Calculations on GeSiO₄ (space group #113) (+2.4% biaxial strain in the (001) plane) with rigid-ion Morse (force field) yield a mean atomic volume of 9.2 Å3/atom.
With GGA-PBEsol, we obtain for ZnSnSeTe (space group #160) a mean atomic volume of 24.3 Å3/atom.
Calculations on Ru₁₁Rh (space group #25) with r²SCAN yield a mean atomic volume of 13.5 Å3/atom.
Calculations on Pt₃Ni₅Si₈ (space group #8) with PET-OMat-S (machine-learned potential) yield a mean atomic volume of 13.4 Å3/atom.
Calculations on SiGe (space group R-3m) (-1% biaxial strain in the (0001) plane) with GFN1-xTB (tight binding) yield a mean atomic volume of 22.9 Å3/atom.
Calculations on CuAlHfTiO₆ (space group #146) with SevenNet-l3i5 (machine-learned potential) yield a mean atomic volume of 10.5 Å3/atom.
With GGA-PBEsol, we obtain for zinc-blende SnGe a mean atomic volume of 29.9 Å3/atom.
With GGA-PBE, we obtain for rock-salt MgSe (space group Fm-3m) a mean atomic volume of 21.4 Å3/atom.
Calculations on Ni₂Cu₃ (space group #12) (-4.5% biaxial strain in the (001) plane) with PET-OMAD-S (machine-learned potential) yield a mean atomic volume of 10.4 Å3/atom.
When unstrained Se (P3221) is measured, the volume is 27.10 Å³/atom (diffraction). Calculations on trigonal Se (space group #154) (-0.8% uniaxial strain along [11-20]) with optB88-vdW yield a mean atomic volume of 26.8 Å3/atom.
With MACE-MPA-0 (machine-learned potential), we obtain for Cu₃Au₃Sn₂ (space group #187) (-0.8% biaxial strain in the (10-10) plane) a mean atomic volume of 17.5 Å3/atom.
Measurements on InP (F-43m) find a volume of 25.03 Å³/atom (diffraction). Calculations on InP (space group #194) with revTPSS yield a mean atomic volume of 20.9 Å3/atom.
Calculations on Ti₃Al₅ (space group #47) (-1.5% biaxial strain in the (001) plane) with MACE-MPA-0 (machine-learned potential) yield a mean atomic volume of 15.7 Å3/atom.
Experimentally, unstrained Bi2O2Se (I4/mmm) has a volume of 18.49 Å³/atom (diffraction). Calculations on Bi₂O₂Se (space group #139) (-4.5% uniaxial strain along [001]) with PET-OMAD-S (machine-learned potential) yield a mean atomic volume of 17.7 Å3/atom.
Calculations on Ge₂ZrTiO₆ (space group #160) (+1.2% uniaxial strain along [0001]) with SevenNet-0 (machine-learned potential) yield a mean atomic volume of 13.9 Å3/atom.
With PET-OMAD-S (machine-learned potential), we obtain for YScInN3 (space group P3m1) a mean atomic volume of 12.6 Å3/atom.
Calculations on TaZrV2Si4 (space group Pmm2) with r²SCAN yield a mean atomic volume of 15.1 Å3/atom.
Calculations on InNaO (space group P4/mmm) (+1% biaxial strain in the (001) plane) with GGA-PBE yield a mean atomic volume of 18.1 Å3/atom.
When unstrained CuTaN2 (R-3m) is measured, the volume is 12.38 Å³/atom (293 K, diffraction). With GGA-PBEsol, we obtain for delafossite CuTaN₂ (+2.4% biaxial strain in the (0001) plane) a mean atomic volume of 12.7 Å3/atom.
With MACE-MPA-0 (machine-learned potential), we obtain for SrPt2As2 (space group P4/nmm) a mean atomic volume of 20.5 Å3/atom.
Calculations on CdZn4Te5 (space group I-4m2) with PET-OMat-S (machine-learned potential) yield a mean atomic volume of 30.8 Å3/atom.
When YIn3 (Pm-3m) is measured, the volume is 24.33 Å³/atom (diffraction). Calculations on AuCu3-type YIn₃ with GGA-PBE yield a mean atomic volume of 25.2 Å3/atom.
Calculations on SnHfGe₂ (space group #160) with GGA-PBE yield a mean atomic volume of 29.6 Å3/atom.
With PBE+D3(BJ), we obtain for TiSeS (space group #164) (+0.8% uniaxial strain along [11-20]) a mean atomic volume of 19.2 Å3/atom.
Calculations on ZrTiCo₂Si₄ (space group #6) (+1% biaxial strain in the (100) plane) with CHGNet 0.3.0 (machine-learned potential) yield a mean atomic volume of 13.7 Å3/atom.
With rev-vdW-DF2, we obtain for SnCdO₂ (space group #129) a mean atomic volume of 17.9 Å3/atom.
With GGA-PBE, we obtain for SnGeSSe (space group P3m1) a mean atomic volume of 26.6 Å3/atom.
With PET-OMat-S+D3(BJ) (machine-learned potential), we obtain for Ga₈Te₂Se₃S₃ (space group #8) a mean atomic volume of 24.8 Å3/atom.
Calculations on rhombohedral InSe with r²SCAN+rVV10 yield a mean atomic volume of 29.4 Å3/atom.
With r²SCAN, we obtain for SnGeTi₂O₈ (space group #143) (at 3 GPa) a mean atomic volume of 19.4 Å3/atom.
Calculations on RuCo2NiSi8 (space group Cmmm) (-1% biaxial strain in the (001) plane) with PET-OMat-S (machine-learned potential) yield a mean atomic volume of 13.5 Å3/atom.
Calculations on K2CaV4O12 (space group P4/mmm) with PBE+U yield a mean atomic volume of 17.8 Å3/atom.